Calculated properties

BeB2O4 (P21/c) was studied in DFT-r2SCAN, where its atomic volume equals 7.0 Å³ per atom.
Within HSE06+D3, brookite (titanium dioxide) is found to have an atomic volume of 10.4 Å³ per atom. Experiment gives it a volume of 10.72 Å³/atom (diffraction).
La2Sc2Sb3Te (R-3m) was studied in DFT-r2SCAN, where its atomic volume equals 29.9 Å³ per atom.
Cd2PI (Pna21) was studied in r2SCAN+rVV10, where its atomic volume equals 31.6 Å³ per atom.
UNi2Si2 (I4/mmm) was studied in DFT-r2SCAN, where its atomic volume equals 14.9 Å³ per atom. In the lab, it shows a volume of 15.01 Å³/atom (diffraction).
IrC3O3Cl (Pma2) was studied in rev-vdW-DF2, where its atomic volume equals 17.4 Å³ per atom.
Ce2GeN4 (Fd-3m) was studied in DFT-r2SCAN, where its atomic volume equals 14.8 Å³ per atom.
Within r2SCAN+U, SrMnO3 (strontium manganite) (Pm-3m) is found to have an atomic volume of 11.0 Å³ per atom. In the lab, SrMnO3 (P63/mmc) shows a volume of 11.64 Å³/atom (diffraction).
zinc-blende mercury telluride was studied in r2SCAN+rVV10, where its atomic volume equals 34.7 Å³ per atom. When HgTe (F-43m) is measured, the volume is 33.50 Å³/atom (diffraction).
Within r2SCAN+rVV10, Rb2Sn2S3 (I213) is found to have an atomic volume of 35.1 Å³ per atom.
Within r2SCAN+U, K4BaCu2O4 (P41212) (NSP calculation) is found to have an atomic volume of 21.4 Å³ per atom.
Pb3Hf2S7 (Cmc21) was studied in r2SCAN+rVV10, where its atomic volume equals 24.4 Å³ per atom.
Ca3Al2As4 (C2/c) was studied in DFT-HSE06, where its atomic volume equals 24.3 Å³ per atom.
Within DFT-HSE06, Ba2SrCaIn2Sb2O12 (P1) is found to have an atomic volume of 13.6 Å³ per atom.
Na6AlAs3 (P63/m) was studied in DFT-r2SCAN, where its atomic volume equals 25.3 Å³ per atom.
Mo2SiSe2S4 (P3m1) was studied in optB86b-vdW, where its atomic volume equals 18.8 Å³ per atom.
Within DFT (LDA), LiSi2As3 (Cmc21) is found to have an atomic volume of 20.8 Å³ per atom.
Within DFT-HSE06, Ag3B5O9 (P212121) is found to have an atomic volume of 10.6 Å³ per atom. In experiments on it, the volume is 10.33 Å³/atom (293 K, diffraction).
Within DFT-r2SCAN, Ta4V2C (Fd-3m) is found to have an atomic volume of 14.9 Å³ per atom.
Ge9Si (I-4m2) was studied in DFT-r2SCAN, where its atomic volume equals 22.5 Å³ per atom.
Within DFT-r2SCAN, Be2(BO3)(OH)·H2O (P1) is found to have an atomic volume of 8.2 Å³ per atom.
Within r2SCAN+rVV10, Be4P2S (I-4m2) is found to have an atomic volume of 13.4 Å³ per atom.
KLuO2 (R-3m) was studied in DFT-r2SCAN, where its atomic volume equals 15.2 Å³ per atom.
Within r2SCAN+rVV10, AlGeTe (R-3m) is found to have an atomic volume of 28.2 Å³ per atom.